compound; space group; method; volume [Å³ per atom]; experiment
hexagonal Al2InN3; P63mc; PET-MAD-S 1.6+D3(BJ) (machine-learned potential); 11.9; -
rhombohedral Ti3Na2Cl8; R-3m; SevenNet-0 (machine-learned potential); 23.8; volume 24.20 Å³/atom (diffraction)